Calculated properties

HfTa2Co3Zn6 in Cmm2; PET-OMat-S (machine-learned potential); cell volume per atom: 14.6 A^3/atom
K2NaLaF6 in I4/m; PBEsol; cell volume per atom: 17.7 A^3/atom
ordered Ge0.5Sn0.5STe in P-3m1, #164; r2SCAN+rVV10; cell volume per atom: 25.2 A^3/atom
PbGe4S3Te2 in I4mm, #107; r2SCAN; cell volume per atom: 25.2 A^3/atom
Zr5CdPb3 in P63/mcm, #193; PBEsol; cell volume per atom: 21.9 A^3/atom
W in Im-3m; r2SCAN; cell volume per atom: 15.9 A^3/atom; vs measured: volume 15.85 Å³/atom (298 K, diffraction)
Pd4PtNi5 in C2/m, #12; SevenNet-0 (machine-learned potential); cell volume per atom: 13.3 A^3/atom
Ni8Bi2P in Immm, #71; HSE06; cell volume per atom: 13.2 A^3/atom
IrCoNiSi6 in Imm2, #44; PBEsol; cell volume per atom: 13.5 A^3/atom
In6O in R-3m, #166; HSE06; cell volume per atom: 30.6 A^3/atom
rock-salt HgTe in Fm-3m, at 2 GPa; PBEsol; cell volume per atom: 26.3 A^3/atom; vs measured: HgTe (F-43m) at ambient pressure: volume 34.01 Å³/atom (diffraction)
Cd4Mg3S2Se5 in R3m, #160, biaxially strained by -1.2% in the (11-20) plane; PBEsol; cell volume per atom: 20.4 A^3/atom
Hf5Ga4 in P63/mcm, #193; MACE-MPA-0 (machine-learned potential); cell volume per atom: 18.8 A^3/atom
MnFeGe in Pmmn, at 8 GPa; HSE06; cell volume per atom: 13.8 A^3/atom
CdCu8 in I4/mmm; SevenNet-l3i5 (machine-learned potential); cell volume per atom: 12.9 A^3/atom
AgAlGeS4 in I-4, #82; LDA; cell volume per atom: 21.1 A^3/atom
OCl2 in I41/amd, #141, at 0.5 gigapascals; PET-OMAD-S+D3(BJ) (machine-learned potential); cell volume per atom: 18.5 A^3/atom
Pt2ZnGe2 in P-3m1, #164, at 2 gigapascals; PBEsol; cell volume per atom: 16.4 A^3/atom
Bi2Ge2O7 in C2/m, #12; PBEsol; cell volume per atom: 14.8 A^3/atom
PtPd2Tl in P4/mmm, #123; PBEsol; cell volume per atom: 16.2 A^3/atom
TaNb2MoCo8 in P3m1, #156; HSE06 (remark: doubtful); cell volume per atom: 13.3 A^3/atom
NbW2CN2 in Amm2, #38, -3% uniaxial strain parallel to [100]; r2SCAN; cell volume per atom: 10.3 A^3/atom
Li2TeCl6 in P-31m, #162; rev-vdW-DF2; cell volume per atom: 23.4 A^3/atom
Fe2NiPdTe8 in C2/m, #12; MACE-MPA-0 (machine-learned potential); cell volume per atom: 24.7 A^3/atom
AsNi2GaO6 in R3; CAM-B3LYP; cell volume per atom: 9.6 A^3/atom
CaCu3PdZn2 in Fmm2, #42, biaxially strained by -0.8% in the (001) plane; SevenNet-0 (machine-learned potential); cell volume per atom: 15.6 A^3/atom
BaInAlO4 in I4mm, #107; WC; cell volume per atom: 13.0 A^3/atom
Ni7SnAl4 in P-3m1, #164; SevenNet-l3i5 (machine-learned potential); cell volume per atom: 12.6 A^3/atom
carbon dioxide phase I; r2SCAN+D3(BJ) (remark: doubtful: two programs disagree under rVV10); cell volume per atom: 13.8 A^3/atom; vs measured: volume 14.82 Å³/atom (150 K, diffraction)
ordered PbCdS0.5Se1.5 in Cm, #8, at 4.5 gigapascals; HSE06; cell volume per atom: 23.8 A^3/atom
C4H8N2O2Se in P-1, #2, biaxially strained by +0.5% in the (010) plane; rVV10; cell volume per atom: 9.7 A^3/atom
VCu3 in Pmmn, #59; PET-OMat-S (machine-learned potential); cell volume per atom: 12.2 A^3/atom